Computed values

FGT (P6_3/mmc); N12; electronic density of states near the Fermi level (within about 0.4 eV) 0.910 states/eV per atom; spin polarization P close to the Fermi level -28.46 %; largest on-site spin moment 2.369 μB; vs experiment: ordered moment = 1.625 μB (for Fe, saturation moment per Fe at 0 K)
Mg5Sc3 (I4/mmm), neutral antisite magnesium on the scandium sublattice (8-fold site), 32-atom cell; DFT-r2SCAN; electronic density of states near the Fermi level (within about 0.4 eV) 0.817 states/eV per atom
Pt2Al (Pnma), Sn substituting for Al, 1 in 8; r2SCAN+rVV10; electronic density of states near the Fermi level (within about 0.4 eV) 0.336 states/eV per atom
InGa3N2As2 (Pm), tin atom occupying an arsenic lattice site (next to 3 Ga and 1 In), 1 in 8; DFT (LDA); electronic density of states near the Fermi level (within about 0.4 eV) 0.147 states/eV per atom
YZn12 (C2/m); DFT-HSE06; electronic density of states near the Fermi level (within about 0.4 eV) 0.189 states/eV per atom
ScHf2Rh4Zn (R-3m); r2SCAN+D3(BJ)-ATM; electronic density of states near the Fermi level (within about 0.4 eV) 0.517 states/eV per atom
NiSn4 (P4/nbm); OFR2; electronic density of states near the Fermi level (within about 0.4 eV) 0.441 states/eV per atom
rhombohedral bismuth (R-3m), substitutional cadmium impurity, 1 in 32; SCAN+rVV10; electronic density of states near the Fermi level (within about 0.4 eV) 0.291 states/eV per atom
Mg2Au3Cu (Cmmm); MS-B86bl (remark: doubtful); electronic density of states near the Fermi level (within about 0.4 eV) 0.265 states/eV per atom
Au3Cu (Pm-3m); HISS; electronic density of states near the Fermi level (within about 0.4 eV) 0.203 states/eV per atom
Hf6VSb2 (P31m), neutral vacancy on the hafnium sublattice (14-fold site), 27-atom cell; r2SCAN+rVV10; electronic density of states near the Fermi level (within about 0.4 eV) 0.695 states/eV per atom
IrCu2Al9 (P4/mmm), neutral vacancy on the iridium sublattice, 48-atom cell; HISS; electronic density of states near the Fermi level (within about 0.4 eV) 0.271 states/eV per atom